DFT results

Formula; Symmetry; Case; Theory; Remark; Result; observed
Sr2TiNbO6; P4/mmm; +1.6% biaxial strain in the (110) plane, other dimensions held; GGA-PBEsol; -; "average nearest-neighbor distance ⟨d_NN⟩ 2.158 Å; shortest Sr–X distance (X in the first shell) 2.818 Å; maximum distance from Sr to its first-shell neighbors 2.846 Å"; -
Na2CuSi2O6; P21/c; -; PBE+U+D3(BJ); -; calculated band gap 2.22 eV; -
GeSi₂; C2/c; -3.6% biaxial strain in the (001) plane, other dimensions held; GGA-PBE; -; "average nearest-neighbor distance ⟨d_NN⟩ 2.319 Å; shortest Si–X distance (X in the first shell) 2.296 Å; maximum distance from Si to its first-shell neighbors 2.401 Å"; -
Ni₆PtFe; Fm3̄m; +2% biaxial strain in the (111) plane; EAM (force field); -; volume per atom 11.4 A^3/atom; -
novgorodovaite (CaCH₂O₃Cl); -; -1% biaxial strain in the (001) plane; HSE06@PBE; -; calculated minimum direct energy gap 5.254 eV; -
titanium trisulphide; P2₁/m; -0.75% biaxial strain in the (001) plane; GFN1-xTB (tight binding); -; orientationally averaged effective hole mass (harmonic average) 1.407 m₀; unstrained TiS3 (P21/m): hole mass = 0.37 m_e (along a, nano-ARPES)
LaLuAl2O6; Imm2; -1.5% biaxial strain in the (100) plane; GGA-PBEsol; doubtful; orientationally averaged effective hole mass (harmonic average) 1.764 m₀; -
B₄NP₂As; Amm2; -; GFN1-xTB (tight binding); without LO-TO splitting; highest Γ-point phonon frequency 892 cm-1; -
InGaSe2; P-6m2; -; LDA; doubtful: the gap is so narrow that the bands may be inverted; orientationally averaged effective hole mass (harmonic average) 0.087 m₀; -
MgCdTe2; R3m; +1.5% biaxial strain in the (0001) plane, other dimensions held; GGA-PBEsol; doubtful; static relative permittivity 10.0; -
BaFCl; P4/nmm; -; PBE+D3; -; orientationally averaged effective hole mass (harmonic average) 1.732 m₀; -
Ge2Ga2Te5; P-3m1; -; LDA; without LO-TO splitting; highest Γ-point phonon frequency 185 cm-1; -
SnCSi₂O₈; C2; -1.5% biaxial strain in the (001) plane; GGA-PBE; -; electron effective mass m* 0.66 m₀; -
TaGe; F4̄3m; -; SevenNet-l3i5 (machine-learned potential); -; volume per atom 24.9 A^3/atom; -
Y2Sc4InN7; R3m; +2% biaxial strain in the (11-20) plane; GGA-PBE; doubtful: the gap is so narrow that the bands may be inverted; electron effective mass m* 0.31 m₀; -
alpha-lithium iodate; -; +3% uniaxial strain along [0001]; HSE; -; calculated minimum direct energy gap 5.002 eV; -